formula; space group; system; functional; net magnetic moment μ [μB/atom]; measured
GdTaO₄; No. 13; -; r2SCAN; 1.17; GdTaO4 (C2/c): saturation moment per atom = 1.147 μB (powder, saturating magnetisation at 2 K and 9 T)
TiMn₂ Laves phase; -; +2.4% biaxial strain in the (0001) plane, other dimensions held; PBEsol; 0.30; -
Cu2As2O7; C2/m; -; PBE; 0.17; -
MnFe₂; No. 69; +1.5% shear strain between [001] and [100]; LAK; 2.83; -